Calculated properties

Formula, Space group, System, lab value, Method, Remark, Result
tetragonal Li4Fe4As3Bi, "P4mm, tetragonal", ISPIN = 1, -, AM05, -, mean atomic volume 15.0 Å³/atom
wurtzite cadmium monosulfide, -, -, "CdS (F-43m): highest zone-centre phonon 246 cm⁻¹ (film, 4.1 nm, 100 K, in situ resonant Raman)", optB88-vdW, without LO-TO splitting, top zone-centre optical mode 290 1/cm
zinc-blende gallium monophosphide, "F-43m, cubic", -, "shear modulus 56.5 GPa, Young's modulus 140 GPa, C11 141.2 GPa (cubic ZnS structure), C12 62.5 GPa (cubic, single crystal), C44 70.47 GPa (single crystal, 300 K)", LDA, -, G_H 56.40 GPa; VRH Young's modulus 139.9 GPa; C11 142.8 GPa; C12 63.50 GPa; C44 71.38 GPa
orthorhombic VNbO4, "Cmmm, orthorhombic", -, -, PBEsol, -, mean atomic volume 10.8 Å³/atom
AlNbO4, I41/a, -, -, HSE06@PBE, -, computed band gap E_g 5.00 eV
orthorhombic Ga2AlSbAs2, "Imm2, orthorhombic", -, -, MACE-MPA-0+D3(BJ) (machine-learned potential), -, Debye temperature from elastic constants 278.8 K
Co2NBr, P-4m2, -, -, r2SCAN, -, mean carrier speed at the Fermi energy 1.564 10⁵ m/s
ZrTiO4, I-4m2, "-3% biaxial strain in the (001) plane, other dimensions held", "unstrained ZrTiO4 (alloy, Pbcn): band gap 3.65 eV (diffuse reflectance at room temperature)", PBE, -, computed lowest direct bandgap 2.711 eV
trigonal GeSi5, "P3m1, trigonal", +1.5% (0001) biaxial strain, -, GW (G0W0 from PBE), -, computed band gap E_g 0.92 eV
monoclinic Ti4B3C, "Pm, monoclinic", -, -, optB88-vdW, -, density of states N(E) averaged over approximately E_F ± 0.2 eV 0.465 states/eV per atom
cubic lead(II) metasilicate, "Pm-3m, cubic", strained +4.5% in shear between [001] and [110], -, LDA, -, energy difference ΔE with respect to the unstrained lattice 13.96 meV/atom; τ 10.05 GPa
trigonal PbZnI4, "P3m1, trigonal", -, -, SCAN, -, computed band gap E_g 1.68 eV
trigonal ordered GaTe0.75Se0.25, "P3m1, trigonal", +2% [0001] uniaxial strain, -, PET-OMat-S+D3(BJ) (machine-learned potential), -, mean atomic volume 29.0 Å³/atom
monoclinic ordered Ge0.1Si0.9, "Cm, monoclinic", -, -, GFN1-xTB (tight binding), -, mean atomic volume 22.2 Å³/atom
cubic nickel monoarsenide, "Fm-3m, cubic", -, NiAs (P63/mmc): volume 14.07 Å³/atom (diffraction), PBE, -, mean atomic volume 14.9 Å³/atom
tetragonal scandium orthotantalate, "P-4m2, tetragonal", -, -, PBEsol, without LO-TO splitting, top zone-centre optical mode 678 1/cm